Calculated properties

Cs₂LiBiCl₆ [Fm-3m]
functional: PET-OMAD-S (machine-learned potential)
shear modulus (Hill average): 11.23 GPa
Young's modulus (Hill average): 28.77 GPa
elastic constant C11: 36.15 GPa
elastic constant C12: 14.77 GPa
elastic constant C44: 11.61 GPa
Poisson's ratio (Hill average): 0.281

SrPtP₆ [C2/m]
functional: r2SCAN
formation energy: -0.5 eV/atom

ordered Cd₀.₅Hg₀.₅S [P2₁/m]
functional: HSE06
computed band gap: 1.5 eV

InGa3N4 [R3m], +3% shear strain between [0001] and [1-100]
functional: r2SCAN
mean distance to the nearest neighbour: 1.962 Å
shortest distance from In to its first shell of neighbours: 2.082 Å
longest distance from In to its first shell of neighbours: 2.174 Å

beta-acetonitrile (C₂H₃N), under 6 GPa pressure
functional: evGW0@PBEsol
computed smallest direct gap: 9.754 eV

CaMgCu₂As₂ [P-3m1], keeping the CaMgCu₂P₂ lattice
functional: HSE12s
computed band gap: 0.0 eV

Y₄AsSb₂Se [Imma], Imma configuration, 46% heteroatomic pairs
functional: HISS
remark: doubtful: it includes the strain energy of another functional's geometry
energy relative to the P2/m order: -0.260 meV/atom

Sc₄SbTe₃ [Pmm2]
functional: MACE-MPA-0 (machine-learned potential)
bulk modulus: 64 GPa

In₅GaP₄Sb₂ [Cm], (001) in-plane biaxial strain of +0.8%
functional: PBEsol
energy relative to the unstrained cell: 1.012 meV/atom
mean in-plane stress, positive in tension: 0.760 GPa

Ti2SiGe3 [C2]
functional: LAK
density of states within about 0.2 eV of the Fermi level: 0.328 states/eV per atom

Nb₄Mo₃Ni₂ [P-3m1], -1.5% axial strain in the [1-100] direction
functional: HISS
density of states within about 0.2 eV of the Fermi level: 0.579 states/eV per atom
energy relative to the unstrained cell: 2.419 meV/atom
uniaxial stress, positive in tension: -3.307 GPa

Ni₇PdAl₄ [Pm]
functional: MACE-MPA-0 (machine-learned potential)
remark: without LO-TO splitting
highest zone-center phonon frequency: 337 cm-1

Zr₃S₅Se [P3m1]
functional: r2SCAN+D3(BJ)
volume: 23 Å³/atom

CaBi₂GeO₆ [R3]
functional: PBEsol
remark: doubtful
mean electron effective mass: 0.92 m_e

hexagonal LiO, -1.5% axial strain in the [1-100] direction
functional: GLLB-SC
remark: doubtful
hole mass (harmonic mean over directions): 2.480 m_e

SrFe₂Ga₅ [Immm]
functional: PBEsol
volume: 17 Å³/atom

C₂I₄O₂Pt₂ [C2/c], under 2 GPa pressure
functional: DD-r2SCANH
computed smallest direct gap: 2.751 eV

monoclinic BaBiO₃ [C2/m], -1.5% axial strain in the [001] direction
functional: r2SCAN
volume: 16 Å³/atom
lab value: unstrained BaBiO3 (C2/m): volume 16.35 Å³/atom (diffraction)

MgTe [I4/m]
functional: r2SCAN
bulk modulus: 35 GPa

ordered Mg₀.₂₅Cd₀.₂₅Hg₀.₅Se [R3m], R3m configuration, 40% heteroatomic pairs
functional: HSE06
energy relative to the R3m order with 20% unlike pairs: 0.554 meV/atom

Na2TlInBr4 [Imma]
functional: HSE06
formation energy: -1.3 eV/atom

TiMoN2 [Pmm2]
functional: MS-PBEl
density of states within about 0.2 eV of the Fermi level: 0.060 states/eV per atom

PbMg₂Zn₂SeTe₄ [Cm], keeping the HgMg₂Zn₂SeTe₄ lattice
functional: r2SCAN
mean electron effective mass: 0.32 m_e

NaAlS2 [P-3m1]
functional: PBEsol+D3(BJ)
mean electron effective mass: 0.44 m_e